When Na2Se (Fm-3m) is measured, the formation enthalpy is -82 kcal/mol, or -1.19 eV/atom (CaF2 type, 298 K). With rev-vdW-DF2, we obtain for antifluorite Na₂Se [Fm-3m] a formation energy of -1.1 eV/atom.
Experiment gives PtSb2 (Pa-3) a = 6.442 Å (diffraction). Calculations on geversite (PtSb₂) with r2SCANh yield a lattice constant a of 6.476 Å.
In the lab, La5Si3 (I4/mcm) shows a volume of 28.05 Å³/atom (diffraction). Calculations on tetragonal La₅Si₃ [I4/mcm] with rev-vdW-DF2 yield a volume of 27 Å³/atom.
As measured, LaN (Fm-3m) has a Debye temperature of 300 K (calorimetric). Calculations on rocksalt LaN [Fm-3m] with optB86b-vdW yield a longitudinal speed of sound of 5.66 km/s, a transverse speed of sound of 3.19 km/s and a Debye temperature of 400 K.
In the lab, NdB4 (P4/mbm) shows a = 7.219, c = 4.102 Å (tetragonal). Calculations on tetragonal NdB₄ [P4/mbm] with AM05 yield a lattice constant a of 7.186 Å and a lattice constant c of 4.083 Å.
Experimentally, SrF2 (Fm-3m) has a zone-centre LO phonon of 381 cm⁻¹ (fluorite, 298 K). Calculations on strontiofluorite (SrF₂) with r2SCAN+D4 yield a highest phonon at Γ with LO-TO splitting of 390 cm⁻¹ and a LO phonon at Γ of 390 cm⁻¹.
As measured, KMnF3 (Pm-3m) has a C44 of 25.6 GPa (cubic, single crystal, Brillouin scattering). With AM05, we obtain for cubic perovskite KMnF₃ an elastic constant C33 of 110 GPa, an elastic constant C44 of 23.9 GPa and an elastic constant C66 of 23.9 GPa.
As measured, SmRh2 (Fd-3m) has a formation enthalpy of -197 kJ/mol, or -0.679 eV per atom (by direct synthesis calorimetry). With BEEF-vdW, with its ensemble's spread, we obtain for C15 SmRh₂ a formation energy of -0.7 eV/atom.
Calculations on pyrochlore La₂Hf₂O₇ with r2SCAN0 yield a volume of 14 Å³/atom.
Calculations on zircon-type LuVO₄ [I4₁/amd] with PBE0 yield a formation energy of -3.1 eV/atom.
With HSEsol, we obtain for orthorhombic MgB₄ [Pnma] a theoretical band gap of 0.7 eV.
In the lab, HgGa2S4 (I-4) shows a smallest direct gap of 2.84 eV (thiogallate, 300 K, optical). Calculations on defect chalcopyrite HgGa₂S₄ (based on the r2SCAN crystal structure) with mTASK yield a theoretical least direct gap of 2.89 eV.
In the lab, CsYCdSe3 (Cmcm) shows an optical gap of 2.54 eV (for light along the 11.1 Å axis, at an unstated temperature, by optical absorption, on a single crystal). With G0W0 from r2SCAN, we obtain for orthorhombic CsYCdSe₃ [Cmcm] (geometry from r2SCAN plus rVV10 nonlocal correlation) a theoretical band gap of 3.7 eV.
Calculations on perovskite YFeO₃ with revPBE+D3 yield a formation energy of -2.4 eV/atom.
Calculations on tetragonal Na₂Ti₂As₂O [I4/mmm] with PBE0 yield a theoretical least direct gap of 1.16 eV.
Calculations on tetragonal CsInCl₃ [I4/m] with r2SCAN0 yield a volume of 32 Å³/atom.
Experiment gives CsYZnSe3 (Cmcm) a volume of 29.82 Å³/atom (153 K, diffraction). Calculations on CsYZnSe3 [Cmcm] with BLYP yield a volume of 34 Å³/atom.
As measured, BaAg2SnS4 (I222) has a volume of 24.78 Å³/atom (diffraction). Calculations on orthorhombic BaAg₂SnS₄ [I222] with GGA-PBEsol yield a volume of 24 Å³/atom.
Experimentally, Na2O (Fm-3m) has a volume of 14.25 Å³/atom (diffraction). Calculations on cubic Na₂O [Fm-3m] with vdW-DF3-opt2 yield a volume of 14 Å³/atom.
Experimentally, KSb (P21/c) has a = 7.156, b = 6.917, c = 13.355 Å (diffraction, on the paper's own axes). Calculations on monoclinic KSb [P2₁/c] with r²SCAN yield a lattice constant a of 7.231 Å, a lattice constant b of 6.997 Å, a lattice constant c of 13.485 Å and a cell angle β of 114.93 degrees.
As measured, K3SbS4 (Cmc21) has a volume of 29.12 Å³/atom (diffraction). With SCAN, we obtain for orthorhombic K₃SbS₄ a volume of 29 Å³/atom.
Calculations on monoclinic SrSeO₄ [P2₁/c] (based on the r2SCAN crystal structure) with G0W0 from r2SCAN, plus r2SCAN's shift by spin-orbit coupling yield a theoretical least direct gap of 7.42 eV.
In the lab, HfMo2 (Fd-3m) shows a formation enthalpy of -19.2 kJ/mol (powder, high-temperature direct synthesis calorimetry). Calculations on C15 HfMo₂ (based on the r2SCAN crystal structure) with RPA yield a formation energy of -0.1 eV/atom.
Measurements on As2Te3 (C2/m) find a band gap of 1.0 eV (298 K). Calculations on alpha-As₂Te₃ [C2/m] with r2SCAN0 yield a theoretical least direct gap of 1.45 eV.